At the LDA level, NaTl2TaO4 [Cm] shows an effective mass of electrons of 0.63 m_0.

According to HSE06, PdTaGeSi [Pmn2_1] has a K0 of 160 GPa.

At the HSE06 level, orthorhombic In2Ba2O5 (+2.4% uniaxial strain along [100], other dimensions held) shows a calculated energy band gap of 2.1 eV. When In2Ba2O5 (Ima2) is measured, the optical gap is 2.94 eV (at an unstated temperature, by diffuse reflectance spectroscopy, on a polycrystal).

According to r²SCAN+D3(BJ), YMg2SbO6 [R3] has an atomic volume of 12 Å³ per atom.

At the MACE-MPA-0 (machine-learned potential) level, Ba2PtCuSb2 [Amm2] shows an atomic volume of 30 Å³ per atom.

According to HSE06, SnCrS2 [R-3m] (remark: not the ground state) has a calculated energy band gap of 0.0 eV.

At the PBEsol level, InTi2C MAX phase (remark: without LO-TO splitting) shows a highest optical phonon frequency at Γ of 650 cm-1.

At the vdW-DF3-opt2 level, KCa2TaO5 [Immm] shows an atomic volume of 14 Å³ per atom.

At the DD-PBE0 level, Al2TeSe4 [I4/m] (at 0.5 GPa) shows a calculated direct gap Eg,dir of 2.483 eV.

At the LDA level, ordered Zn0.25Cd0.75P2 [P1] (remark: doubtful: it includes the strain energy of another functional's geometry) shows a formation energy from the elements of -0.1 eV atom⁻¹.

According to HSE06+D3(BJ), AlBiO3 [R-3] has an atomic volume of 14 Å³ per atom.

According to HISS, LaNi3Cu2 [P6/mmm] (+1.2% biaxial strain in the (0001) plane) has a calculated energy band gap of 0.0 eV. Measurements on unstrained LaNi3Cu2 (Haucke compound, P6/mmm) find a band gap of 0 eV (a metal, no gap).

According to BEEF-vdW, Ta2PtPd [Amm2] has a formation energy from the elements of -0.3 eV atom⁻¹.

According to PBEsol, Y2SnSe4 [C2/m] has an atomic volume of 29 Å³ per atom.

At the r²SCAN level, Sr2Sb2O2S3 [C2/m] shows an effective mass of electrons of 0.38 m_0.

According to PBEsol, Sc4As3Se [Cmmm] has a lowest q = 0 optical phonon frequency ν_opt (minus sign if imaginary) of 104.2 cm-1, a λep of 0.183 and an electronic MFP λe (T = 300 K) of 14.01 nm.